{"compound": "Cu2AlGaO4", "space_group": "Imm2", "system": "+0.5% biaxial strain in the (001) plane", "method": "PBEsol", "electron effective mass m* [mₑ]": 0.54}
{"compound": "Nb2WMoSe8", "space_group": "Imm2", "method": "PBE+D3(BJ)", "maximum distance from Nb to its first-shell neighbors [Å]": 2.581}
{"compound": "IrAgCd4Al2", "space_group": "No. 160", "system": "under 15 GPa pressure", "method": "PBE", "electronic density of states near the Fermi level (within about 0.2 eV) [states/eV per atom]": 0.273}
{"compound": "L10 NiCu", "method": "PW91", "cell volume per atom [Å³ per atom]": 11.4}
{"compound": "GePN3", "space_group": "No. 38", "method": "PET-OMat-S (machine-learned potential)", "ΔH_f [eV per atom]": -0.17}
{"compound": "VTaNbC3", "space_group": "No. 164", "system": "0% unlike-species pairs, P-3m1 ordering", "method": "r²SCAN", "electronic density of states near the Fermi level (within about 0.4 eV) [states/eV per atom]": 0.421, "energy difference ΔE with respect to the P3m1 ordered configuration [meV/atom]": 9.881}
{"compound": "TaNbW2As8", "space_group": "No. 8", "method": "PBEsol", "electronic density of states near the Fermi level (within about 0.4 eV) [states/eV per atom]": 0.336}
{"compound": "MoNbS4", "space_group": "No. 187", "method": "r²SCAN", "electronic density of states near the Fermi level (within about 0.2 eV) [states/eV per atom]": 0.416}
{"compound": "AuAlPt2F12", "space_group": "No. 2", "method": "PET-MAD-S 1.6 (machine-learned potential)", "VRH shear modulus G [GPa]": 15.07, "Young's modulus (Voigt–Reuss–Hill average) [GPa]": 39.36, "isotropic Poisson ratio (VRH)": 0.306, "longitudinal wave velocity of the polycrystalline aggregate [km/s]": 2.819, "polycrystalline transverse sound velocity [km/s]": 1.491, "elastic Debye temperature θ_D [K]": 211.7}
{"compound": "Ta3Nb3Pb2", "space_group": "No. 155", "system": "(0001) plane strained biaxially by -1.2%", "method": "PBEsol", "calculated band gap [eV]": 0.00}
{"compound": "PtCu", "space_group": "No. 123", "method": "MEAM (force field)", "frequency of the lowest Γ-point optical mode (negative values denote imaginary frequencies) [cm^-1]": 148.5}
{"compound": "anatase titanium dioxide", "space_group": "No. 141", "system": "(001) plane strained biaxially by +1%", "measured": "unstrained TiO2 (anatase, I41/amd): highest zone-centre phonon 639 cm⁻¹ (powder, Raman)", "method": "r²SCAN", "remark": "without LO-TO splitting", "ω_max(Γ) [cm^-1]": 608}
{"compound": "FeAu2Ni4", "space_group": "No. 166", "method": "PBE", "electronic density of states near the Fermi level (within about 0.2 eV) [states/eV per atom]": 1.407, "degree of spin polarisation around E_F [%]": -74.89, "largest local spin magnetic moment μ_spin [μ_B]": 2.861}
{"compound": "Y2Ni3PCl", "space_group": "No. 160", "system": "ε_[0001] = -2%, uniaxial", "method": "MACE-MPA-0 (machine-learned potential)", "remark": "doubtful: it relaxed to a cell whose proportions differ from the given one's by over 8%", "elastic strain energy [meV/atom]": 0.769, "σ (uniaxial, tension positive) [GPa]": -0.741}
{"compound": "Hf3NbN4", "space_group": "No. 12", "system": "(010) plane strained biaxially by +1.2%", "method": "PBE", "electronic density of states near the Fermi level (within about 0.2 eV) [states/eV per atom]": 0.330, "elastic strain energy [meV/atom]": 5.234, "average in-plane normal stress (+ tensile, − compressive) [GPa]": 5.888}
{"compound": "InCrO3", "space_group": "No. 33", "system": "AFM, alternating (001) planes", "measured": "InCrO3 (Pnma): ordered moment 2.5 μB (for Cr, at 1.5 K, by neutron diffraction, on a polycrystal)", "method": "TPSS", "largest local spin magnetic moment μ_spin [μ_B]": 2.748}